First-principles data

* Al4FeGe2Sc2 [I4/mmm]: GAM volume 16.9 Å³ per atom
* Mo15Ta [Pm-3m], +0.5% biaxial strain in the (001) plane: SevenNet-0 (machine-learned potential) volume 16.1 Å³ per atom
* C4Nb2TaW [R3m]: PBEsol volume 10.8 Å³ per atom
* Ag2CaLa2Se6Sr [Pm]: PBEsol volume 26.1 Å³ per atom
* Ag5Cu3 [I4mm], -2% uniaxial strain along [100]: r²SCAN volume 15.1 Å³ per atom
* Mo3W4 [R-3m], -2.4% biaxial strain in the (0001) plane: PET-MAD-S 1.6 (machine-learned potential) volume 15.4 Å³ per atom
* NiPtCu12 [P-1]: HSE06 volume 12.1 Å³ per atom
* CdHgMg4Se6 [P1]: r²SCAN volume 27.1 Å³ per atom
* Cs2S3Si [C2/m]: PBEsol volume 32.4 Å³ per atom
* IrNi5 [P-62m], -1.5% biaxial strain in the (0001) plane: MACE-MPA-0 (machine-learned potential) volume 11.4 Å³ per atom
* C2MoNb [P-6m2], at 5 GPa: mBEEF volume 10.3 Å³ per atom
* AsNaZn [P6_3/mmc]: HSE06 volume 22.1 Å³ per atom
* Nb7Pt [I4/mmm]: GFN1-xTB (tight binding) volume 18.4 Å³ per atom
* AgIn2Ni [P3m1]: PET-OMat-S (machine-learned potential) volume 19.6 Å³ per atom
* AgSe [I4/m], -1.2% uniaxial strain along [001]: r²SCAN volume 24.8 Å³ per atom
* Ag2CdSnSe4 [Fmm2]: PET-OMat-S (machine-learned potential) volume 28.9 Å³ per atom
* MnRu3Sc2 [P-3m1]: PET-OMat-S (machine-learned potential) volume 15.4 Å³ per atom
* Tl-2212 (Ba2CaCu2O8Tl2), at 16 GPa: SG4 volume 12.8 Å³ per atom [observed: Ba2CaCu2O8Tl2 (I4/mmm) at ambient pressure: volume = 14.52 Å³/atom (diffraction)]
* Ba2Bi2O7 [C2/m]: PET-MAD-S 1.6 (machine-learned potential) volume 21.6 Å³ per atom
* UGe2 [Cmmm], +3% biaxial strain in the (100) plane: PET-OMat-S (machine-learned potential) volume 21.0 Å³ per atom
* SbSrZr [I4/mmm], +3.6% biaxial strain in the (001) plane: LDA volume 28.8 Å³ per atom
* LaNiSn2 [Cmcm]: PET-OMat-S (machine-learned potential) volume 23.8 Å³ per atom
* Ge2Si3Sn2 [R3m], -1.6% biaxial strain in the (0001) plane: SevenNet-l3i5 (machine-learned potential) volume 24.8 Å³ per atom
* Cd3Hg2Se3Te2 [Cm]: MACE-MPA-0 (machine-learned potential) volume 33.0 Å³ per atom
* BFe6P2 [P-62m], spins ferromagnetic: PBEsol volume 10.3 Å³ per atom
* O1-nickel(IV) oxide [P-3m1], -0.8% uniaxial strain along [1-100]: r2SCAN+rVV10 volume 9.5 Å³ per atom
* NbSn3S2Se6 [P2/m], -0.5% uniaxial strain along [001]: rev-vdW-DF2 volume 24.8 Å³ per atom
* GdHfN2 [R-3m]: r²SCAN volume 13.1 Å³ per atom
* PbCrS2 [P4/nmm]: LDA volume 20.1 Å³ per atom
* hexagonal WSi2 [P6222]: PET-OMat-S (machine-learned potential) volume 13.6 Å³ per atom [observed: WSi2 (I4/mmm): volume = 13.48 Å³/atom (diffraction)]
* As4HgMgPb2 [I-4], -0.5% biaxial strain in the (001) plane: TM volume 29.1 Å³ per atom
* Ga4SeS3 [Cmmm]: PBEsol volume 18.1 Å³ per atom